[mBEEF] TiRu3 in Imm2: average volume per atom = 13.8 Å3/atom
[r²SCAN] Cd3Hg2SSe4 in R3m (remark: doubtful: the gap is so narrow that the bands may be crossed or inverted): theoretical Eg = 0.10 eV
[PET-OMAD-S (machine-learned potential)] Cs2Rb2Mg4Sb3As in I4mm: ΔEf = -0.61 eV per atom
[optB86b-vdW] SrCaIr2O6 in C2/m (remark: doubtful: it includes the strain energy of another functional's geometry): ΔEf = -1.89 eV per atom
[MN15-L] Sr4Sn3O10 in I4/mmm, +1.6% biaxial strain in the (100) plane: theoretical direct band gap = 3.336 eV
[DFT-LDA] BaHfSb2O8 in C2/m (remark: doubtful): harmonic average of the effective mass of holes over crystal directions = 3.416 m_0
[LDA+SOC] MnGe (manganese monogermanide) in P6/mmm, (0001)-layered antiferromagnetic order: density of states within about 0.4 eV of the Fermi energy = 1.006 states/eV per atom, largest atomic spin magnetic moment = 1.702 μB, magnitude of the largest atomic orbital magnetic moment = 0.026 μB; vs observed: MnGe (B20, P213): ordered moment 1.81 μB (for Mn, neutron powder diffraction)
[r²SCAN] L21 TiFe2Si: Poisson's ratio νH in the Hill approximation = 0.224, polycrystalline longitudinal sound velocity = 8.325 km s⁻¹, transverse acoustic velocity vT in polycrystalline form = 4.964 km s⁻¹, θD from the mean sound velocity = 729.7 K
[r²SCAN] Sr3Ga3Ge2NbO14 in P321: ΔEf = -2.59 eV per atom
[MACE-MPA-0 (machine-learned potential)] CeSn in Pm-3m: average volume per atom = 29.1 Å3/atom
[r²SCAN] Nb2TiN3 in Immm, biaxially strained by +3% in the (100) plane, cell otherwise fixed: density of states within about 0.2 eV of the Fermi energy = 0.445 states/eV per atom, elastic strain energy = 39.53 meV atom⁻¹, mean in-plane stress (negative in compression) = 19.01 GPa
[rVV10] RePtS3Se in P3m1 (remark: doubtful: the cell is unstable against strain in DFT): Voigt–Reuss–Hill shear modulus = 21.39 GPa, E_VRH = 55.91 GPa, C11 = 116.1 GPa, C12 = 66.52 GPa, C13 = 26.58 GPa, C33 = 42.64 GPa
[HSE] Sc5AgS8 in F-43m, under biaxial strain of -0.5% in the (111) plane: theoretical Eg = 2.43 eV
[r²SCAN] Co (cobalt) in Pm-3n: bulk modulus B = 215 GPa; vs observed: Co (P63/mmc): bulk modulus 191.4 GPa (300 K)
[GGA-PBEsol] HfIr5Al4 in P4/mmm: average volume per atom = 14.1 Å3/atom
[MACE-MPA-0 (machine-learned potential)] Ca4PSe2Cl in I4/mmm: bulk modulus B = 44 GPa
[r²SCAN] W4AgRhAl6 in P-3m1: average volume per atom = 14.6 Å3/atom
[MACE-MPA-0 (machine-learned potential)] MgHg3SeSTe2 in Cm: ΔEf = -0.42 eV per atom
[r²SCAN] monoclinic ScOF in P21/c, +2% biaxial strain in the (001) plane, other dimensions held: mean in-plane stress (negative in compression) = 6.861 GPa
[GGA-PBEsol] Ru3Ir2Si5 in C2/m: average volume per atom = 12.7 Å3/atom
[r²SCAN] ordered Rb0.25K1.75O in Imm2 (remark: doubtful): harmonic average of the effective mass of holes over crystal directions = 3.223 m_0
[HSE] Ba2TaPt4Si3 in P-4m2: average volume per atom = 19.9 Å3/atom
[DFT-LDA] V4ZrS10 in P-3m1: net spin moment = 0.19 μ_B/atom
[TM] Pt (platinum) in R-3m, under biaxial strain of +2% in the (0001) plane: average volume per atom = 15.3 Å3/atom; vs observed: unstrained Pt (Fm-3m): volume 15.09 Å³/atom (diffraction)